gold boride (AuB$_{2}$) (P6/mmm, no. 191) | AM05 | calculated E$_{g}$ 0.0 eV
AgAuZnGeTe4 (P2), 2 + 2 superlattice | PBEsol | volume per atom 29 Å³/atom
lanthanum platinum germanide (LaPtGe$_{2}$) (Cmcm, no. 63) | r²SCAN | N(E) within ~0.4 eV of E$_{F}$ 0.355 states/eV per atom
Ta-Nb-Au-Ag compound TaNbAu$_{8}$Ag$_{2}$ (P4/mmm, no. 123), SL with (m, n) = (1, 1) | HSE06 | calculated E$_{g}$ 0.0 eV
Cs$_{2}$LaScCd$_{2}$S$_{6}$ (Amm2, no. 38), SL with (m, n) = (2, 2) | HSE06 | median optical transition energy 7.032 eV
CoNiAu2Cu2In2 (P-4m2), 1 + 1 superlattice | r²SCAN (remark: not the ground state) | heat of formation 0.0 eV/atom
manganese vanadium iron silicide (MnVFeSi) (F$\bar{4}$3m, no. 216), SL with (m, n) = (1, 1) | SevenNet-0 (machine-learned potential) (remark: not the ground state) | Hill-averaged Poisson ratio 0.432
BeCu$_{2}$SiSe$_{2}$S$_{2}$ (Amm2, no. 38), SL with (m, n) = (3, 3) | LDA (remark: doubtful: the cells may differ in a second way, such as a distortion that only some of them made, so their differences needn't come from the stated change) | calculated E$_{g}$ 0.0 eV
nickel platinum oxide (NiPtO$_{4}$) (P$\bar{3}$m1, no. 164), SL with (m, n) = (3, 3) | r²SCAN (remark: doubtful: it includes the strain energy of another functional's geometry) | heat of formation -0.6 eV/atom
tetragonal BaO$_{2}$ | AM05 | volume per atom 17 Å³/atom; vs experiment: volume = 16.52 Å³/atom (diffraction)
Ta-Ni-Pd compound TaNi$_{2}$Pd (Pmmn, no. 59) | MS-PBEl | N(E) within ~0.4 eV of E$_{F}$ 0.595 states/eV per atom
yttrium platinum germanide (YPt$_{2}$Ge) (P6$_{3}$/mmc, no. 194) | PBEsol | N(E) within ~0.4 eV of E$_{F}$ 0.414 states/eV per atom
Hf-Cu-Pd compound Hf$_{2}$CuPd (P4mm, no. 99), SL with (m, n) = (1, 1) | r²SCAN | calculated E$_{g}$ 0.0 eV
Nb2V2Pt (P2/c), 2 + 2 superlattice | r²SCAN | crystal density 10.34 g cm⁻³ | average nearest-neighbor distance 2.587 angstrom | a-axis length 5.222 angstrom | lattice parameter b 8.789 angstrom | unit cell dimension c 7.777 angstrom | conventional unit cell angle β 119.7 °
Ba-Sr-Ni compound BaSrNi$_{6}$ (R$\bar{3}$m, no. 166), SL with (m, n) = (2, 2) | MS-PBEl | N(E) within ~0.4 eV of E$_{F}$ 1.121 states/eV per atom | DOS spin polarization near E$_{F}$ -21.37 % | maximum spin magnetic moment on a single atom 0.293 μB
nickel tin telluride (Ni$_{2}$SnTe$_{2}$), sheet | LDA (remark: doubtful: it includes the strain energy of another functional's geometry) | heat of formation -0.2 eV/atom